{"compound": "Re2VS4Se2", "system": "nanosheet", "method": "RPBE", "remark": "doubtful", "work function [eV]": 4.04}
{"compound": "AlTaO4 (aluminum tantalate)", "space_group": "C2/m", "system": "uniaxial strain ∥ [010]: +4.5%", "method": "DFT-PBE", "longest distance from Al to its first shell of neighbours [Å]": 2.035, "mean transverse strain [%]": -1.031}
{"compound": "Sr2MnFeO6", "space_group": "P4/mmm", "system": "under biaxial strain of +1.5% in the (001) plane", "method": "DFT (LDA)", "remark": "doubtful", "density of states within about 0.2 eV of the Fermi level [states/eV per atom]": 0.342, "spin polarisation near the Fermi level [%]": 38.94}
{"compound": "NdMn2Fe2Zn2", "space_group": "Pmn2_1", "method": "DFT-PBE", "volume [Å³ per atom]": 16.2}
{"compound": "Ti2VTa2C5", "space_group": "R-3m", "system": "under biaxial strain of -1.5% in the (0001) plane", "method": "DFT (r2SCAN)", "energy relative to the unstrained cell [meV/atom]": 9.532, "mean in-plane stress, positive in tension [GPa]": -10.12}
{"compound": "Ba2ZrTiO6", "space_group": "P4/mmm", "system": "uniaxial strain ∥ [001]: +2.4%", "method": "DFT-PBE", "calculated band gap [eV]": 1.85, "experiment": "unstrained Ba2ZrTiO6 (alloy, Pm-3m): band gap = 3.3 eV (diffuse reflectance)"}
{"compound": "ordered Cd0.5Zn0.5Te", "space_group": "R3m", "system": "under biaxial strain of -3.6% in the (0001) plane", "method": "WC", "calculated band gap [eV]": 0.45}
{"compound": "Ag3Co", "space_group": "Imm2", "system": "lattice parameters set to Ru3Co values", "method": "DFT (LDA)", "density of states within about 0.2 eV of the Fermi level [states/eV per atom]": 0.809, "mean Fermi velocity [10⁵ m/s]": 2.980, "spin polarisation near the Fermi level [%]": -57.19, "largest spin moment on one atom [μB]": 1.241}
{"compound": "CdHgSSe", "space_group": "P3m1", "system": "uniaxial strain ∥ [11-20]: -1.5%", "method": "PET-OMat-S (machine-learned potential)", "energy relative to the unstrained cell [meV/atom]": 0.844, "uniaxial stress, positive in tension [GPa]": -0.645}
{"compound": "MoPt2Ni3Si6", "space_group": "P4mm", "method": "SevenNet-l3i5 (machine-learned potential)", "volume [Å³ per atom]": 13.2}
{"compound": "CaTiS3", "space_group": "P4mm", "method": "DFT-PBE", "remark": "doubtful: the gap is so narrow that the bands may be inverted", "mean electron effective mass [electron masses]": 0.34}
{"compound": "CrMnTe2", "space_group": "Imm2", "method": "DFT-PBE", "lattice constant a [Å]": 4.198, "lattice constant b [Å]": 12.11, "lattice constant c [Å]": 7.256, "density [g/cm³]": 6.520, "mean distance to the nearest neighbour [Å]": 2.822}
{"compound": "WTaSi2", "space_group": "Pmc2_1", "method": "MACE-MPA-0 (machine-learned potential)", "bulk modulus [GPa]": 216}
{"compound": "BiSb3Se3Te3", "system": "nanosheet, uniaxial strain of +2% in the sheet plane, transverse to the shortest primitive vector", "method": "HSE06@PBE", "remark": "doubtful", "ionization potential [eV]": 5.69}
{"compound": "PtZrTiS6", "system": "sheet, +1.5% biaxial strain in its plane", "method": "RPBE", "electron affinity [eV]": 5.20}
{"compound": "Sr2SnZrO6", "space_group": "Amm2", "system": "P = 2 GPa", "method": "SevenNet-l3i5 (machine-learned potential)", "volume [Å³ per atom]": 14.2}
{"compound": "beta-lithium orthovanadate", "system": "uniaxial strain ∥ [010]: +0.8%", "method": "DFT-PBE", "calculated band gap [eV]": 3.91, "experiment": "unstrained Li3VO4 (Pmn21): optical gap = 3.87 eV (single crystal, UV-visible transmission edge)"}
{"compound": "HgMgS2", "space_group": "P3m1", "method": "PET-OMat-S (machine-learned potential)", "bulk modulus [GPa]": 53}
{"compound": "ordered Si1.5Ge1.5N4", "space_group": "Pm", "system": "under biaxial strain of +2.4% in the (001) plane", "method": "DFT-PBE", "volume [Å³ per atom]": 12.0}
{"compound": "Hf2Nb3N5", "space_group": "R-3m", "method": "DFT-PBE", "volume [Å³ per atom]": 11.2}
{"compound": "TiBr3 (titanium tribromide)", "system": "nanosheet", "method": "DFT-PBEsol", "calculated band gap [eV]": 0.00}
{"compound": "CaH4ZnO4", "system": "sheet", "method": "GLLB-SC", "calculated smallest direct gap [eV]": 7.015}
{"compound": "Ni2Al", "space_group": "P-3m1", "system": "uniaxial strain ∥ [11-20]: +4.5%", "method": "DFT (LDA)", "volume [Å³ per atom]": 10.9}
{"compound": "A15 trivanadium silicide", "system": "under biaxial strain of -0.5% in the (111) plane", "method": "PET-MAD-S 1.6 (machine-learned potential)", "remark": "without LO-TO splitting", "highest zone-center phonon frequency [cm⁻¹]": 366}
{"compound": "BiIn2GaO6", "space_group": "R3", "method": "DFT-PBE", "hole mass (harmonic mean over directions) [m_e]": 2.679}
{"compound": "In3Li5O4", "space_group": "P2", "method": "hybrid DFT (HSE06)", "calculated band gap [eV]": 0.00}
{"compound": "TiC (titanium carbide)", "space_group": "P3m1", "method": "r2SCAN+rVV10", "density of states within about 0.2 eV of the Fermi level [states/eV per atom]": 0.500}
{"compound": "Ni3Ag3Sn2", "space_group": "P-4m2", "system": "under biaxial strain of -1% in the (110) plane", "method": "DFT-PBE", "density of states within about 0.2 eV of the Fermi level [states/eV per atom]": 0.533}
{"compound": "Pd3Cu3Sn2", "space_group": "R-3m", "system": "P = 8 GPa", "method": "DFT (r2SCAN)", "density of states within about 0.2 eV of the Fermi level [states/eV per atom]": 0.271}
{"compound": "rock-salt titanium nitride", "space_group": "Fm-3m", "system": "ε_biax = +2.25% in the (001) plane, all other strains zero", "method": "GFN1-xTB (tight binding)", "lowest optical phonon at the zone centre (negative if imaginary) [cm⁻¹]": 235.4}
{"compound": "K2MgH4", "space_group": "I4/mmm", "method": "PBE+D3(BJ)", "volume [Å³ per atom]": 15.3, "experiment": "volume = 15.82 Å³/atom (diffraction)"}
{"compound": "GdGa3O6", "space_group": "R3", "method": "DFT (r2SCAN)", "largest spin moment on one atom [μB]": 6.831}